First-principles data

At the DFT-HSE06 level, SrCaS2O8 (space group R-3, #148) (uniaxially strained by -0.8% along [0001]) shows a computed band-gap energy of 8.09 eV.
According to DFT-PBEsol, PtAg2CuSn2 (space group Immm, #71) has a DOS near E_F (about ±0.2 eV) of 0.364 states/eV per atom.
According to optB88-vdW+SOC, TiNb3S4Se4 (space group P3m1, #156) has a DOS near E_F (about ±0.4 eV) of 0.633 states/eV per atom, a largest local magnetic moment (spin contribution) of 0.131 Bohr magnetons and a largest orbital moment magnitude on any atom of 0.001 Bohr magnetons.
According to PBEsol+DMFT, CoRu5Sn6 (space group C2/m, #12) ((001) biaxial strain, ε = -1.2%) has a largest persistent d-electron local moment in the paramagnet of 0.948 Bohr magnetons, a largest instantaneous d-shell moment m_inst of 1.560 Bohr magnetons and a quasiparticle mass enhancement 1/Z of 1.855.
At the vdW-DF-cx level, Rb3RhClF5 (space group Cm, #8) (remark: doubtful) shows a CBM effective mass of 3.38 m_0.
At the r2SCAN+rVV10 level, AgPbSeBr (space group P4/nmm, #129) shows a cell volume per atom of 37.5 Å³ per atom.
According to PET-OMAD-S (machine-learned potential), TiTaSTe3 (space group P3m1, #156) (remark: doubtful: it includes the strain energy of another functional's geometry) has a formation energy per atom of -0.68 eV/atom.
At the LAK level, Hf7Si (space group I4/mmm, #139) shows a computed band-gap energy of 0.00 eV.
According to SCAN+rVV10, C5H7N11O6 (space group P-1, #2) (3 GPa) has a cell volume per atom of 8.5 Å³ per atom. Experiment gives C5H7N11O6 (P-1) at ambient pressure a volume of 9.97 Å³/atom (150 K, diffraction).
According to MS-PBEl, VIr2Co (space group Pmmn, #59) (remark: doubtful: it includes the strain energy of another functional's geometry) has a formation energy per atom of -0.41 eV/atom.
According to PET-MAD-S 1.6 (machine-learned potential), Cd2HgZnTe4 (space group Cm, #8) ([001]–[010] shear strain: +3%) has an E_strain of 1.419 meV per atom and a tangential stress of 0.484 GPa.
According to DFT-r2SCAN, Ca2SnZnO4 (space group P2/m, #10) (16 GPa) has a cell volume per atom of 12.2 Å³ per atom.
According to DFT-r2SCAN, LiAg3 (space group Pm-3m, #221) (with the lattice vectors of PtAg3) has a B_0 of 74 GPa.
At the DFT-PBEsol level, GaAl3N2As2 (space group Cm, #8) (-1.5% equibiaxial strain in (010), other strain components zero) shows a DOS near E_F (about ±0.2 eV) of 0.024 states/eV per atom, an E_strain of 4.734 meV per atom and a mean in-plane stress σ_∥ (positive = tensile) of -3.289 GPa.
At the DFT-r2SCAN level, Ta3SnGe5 (space group C2, #5) shows an average of the 10 shortest interatomic distances from the Ta site of 2.837 Å.
At the PET-OMat-S (machine-learned potential) level, BaSrMgS2I2 (space group Cmmm, #65) shows a formation energy per atom of -1.79 eV/atom.
At the r2SCAN+D3(BJ) level, BaAg2Bi4 (space group Cmmm, #65) shows a mass density of 9.389 g/cc, a mean nearest-neighbour distance of 2.990 Å, a cell length a of 4.714 Å, a lattice parameter b of 19.08 Å, a unit-cell edge length c of 4.676 Å and an average of the 5 shortest interatomic distances from the Ag site of 2.922 Å.
According to DFT-HSE06, ordered Hf0.5Zr0.5O2 (space group Cmmm, #65) has a longest O–neighbour distance in the first coordination sphere of 2.104 Å.
According to MACE-MPA-0 (machine-learned potential), K2IrBr5 (space group P4/mmm, #123) has a cell volume per atom of 35.3 Å³ per atom.
At the PBE0 level, WMo2S2Se2Te2 (space group P3m1, #156) ((0001) biaxial strain, ε = -1%) shows a computed direct band gap of 1.131 eV.
According to DFT-PBEsol, RuIr2Co2 (space group P-3m1, #164) (120° spiral magnetic order) has a largest local magnetic moment (spin contribution) of 1.038 Bohr magnetons and a DOS near E_F (about ±0.4 eV) of 1.501 states/eV per atom.
According to optB88-vdW, CoAlCl6 (space group C2/c, #15) has a formation energy per atom of -1.55 eV/atom.
According to PET-MAD-S 1.6 (machine-learned potential), WMo5N3 (space group P3m1) has a formation energy per atom of -0.37 eV/atom.
According to PET-OMat-S (machine-learned potential), CsCoS2 (space group Immm, #71) (remark: doubtful: it relaxed to a cell whose proportions differ from the given one's by over 8%; without LO-TO splitting) has an ω_max(Γ) of 399 cm⁻¹.
At the DFT-r2SCAN level, ordered Ba0.5Sr0.5Ga2 (space group P2/m, #10) shows a mass density of 5.102 g/cc, a mean nearest-neighbour distance of 2.843 Å, a cell length a of 4.975 Å, a lattice parameter b of 4.358 Å, a unit-cell edge length c of 7.563 Å and a β (conventional cell) of 90.00 deg.
At the DFT-PBEsol level, L12 CrPd3 (space group Pm-3m) (+1.6% biaxial strain in the (001) plane) shows a magnetic moment per atom of 0.00 μB per atom.
According to DFT-r2SCAN, K2Cu (space group P6/mmm, #191) has a computed band-gap energy of 0.00 eV.
At the HSEsol level, LiClF (space group I4/mmm, #139) shows a computed direct band gap of 3.026 eV.
At the DFT-HSE06 level, VRuCoCd (space group P4mm) shows a computed band-gap energy of 0.00 eV.
At the DFT-PBEsol level, Sc5AgS8 (space group F-43m, #216) shows a c44 of 26.85 GPa, a Voigt-Reuss-Hill Poisson ratio ν_VRH of 0.380, a longitudinal sound speed in the polycrystalline material of 5.687 km s⁻¹, a speed of sound (shear waves, polycrystal) of 2.502 km s⁻¹ and a Debye temperature (elastic) of 302.9 K.
At the MACE-MPA-0+D3(BJ) (machine-learned potential) level, BiNbO4 (space group Cmc21) (remark: without LO-TO splitting) shows an ω_max(Γ) of 826 cm⁻¹. In experiments on BiNbO4 (Pnna), the highest zone-centre phonon is 894 cm⁻¹ (powder, Raman scattering at room temperature).
At the DFT-HSE06 level, Pt3Ag7 (space group C2/m, #12) shows a computed band-gap energy of 0.00 eV.